Computed values

When Zn3P2 (P42/nmc) is measured, the band gap is 1.5 eV (tetragonal, direct). Within B3LYP, α-zinc phosphide [P4₂/nmc, tetragonal] (single point on the r2SCAN geometry) is found to have a calculated E_g^dir of 1.42 eV.
Within PBE, Nb₂CuTl₃Se₁₂ [P2₁/c, monoclinic] (remark: it relaxed far from the starting structure) is found to have a calculated E_g^dir of 1.02 eV.
Measurements on Ta4Na2O11 (R-3c) find a smallest direct gap of 4.5 eV (powder, UV-vis diffuse reflectance). natrotantite (Ta₄Na₂O₁₁) was studied in HSE06+D3, where its calculated E_g^dir equals 5.26 eV.
As measured, Bi7O5F11 (C2) has a band gap of 4.05 eV (UV-vis diffuse reflectance). Bi₇O₅F₁₁ [C2, monoclinic] (single point on the r2SCAN geometry) was studied in DD-r2SCANH with spin-orbit coupling, where its calculated E_g^dir equals 5.83 eV.
When PbTl4Te3 (I4/mcm) is measured, the band gap is 0.19 eV (tetragonal, single crystal, ellipsometry / UV-vis diffuse reflectance). PbTl₄Te₃ [I4/mcm, tetragonal] was studied in HSEsol, where its calculated E_g^dir equals 0.19 eV.
rock-salt calcium telluride [Fm3̄m, cubic] was studied in B3LYP, where its calculated E_g^dir equals 4.06 eV.
Measurements on CdGeAs2 (I-42d) find a band gap of 0.53 eV. Within HSE06, chalcopyrite CdGeAs2 [I-42d] is found to have a calculated E_g^dir of 0.46 eV.
CaWO4 [I41/a] was studied in optB86b-vdW, where its calculated E_g^dir equals 4.05 eV.
Within PBE+U, K3Cr2P3S12 [P21/c] (remark: it relaxed far from the starting structure) is found to have a calculated E_g^dir of 1.74 eV.
alpha-bismuth triborate was studied in LDA, where its calculated E_g^dir equals 4.20 eV.
Mg₃SrSiN₄ [I4₁/a, tetragonal] (single point on the r2SCAN geometry) was studied in mTASK, where its calculated E_g^dir equals 4.82 eV.
In the lab, RbPb2Br5 (I4/mcm) shows an optical gap of 3.51 eV (tetragonal layered, powder, optical absorption spectroscopy). RbPb2Br5 [I4/mcm] was studied in r2SCAN+D4, where its calculated E_g^dir equals 3.57 eV.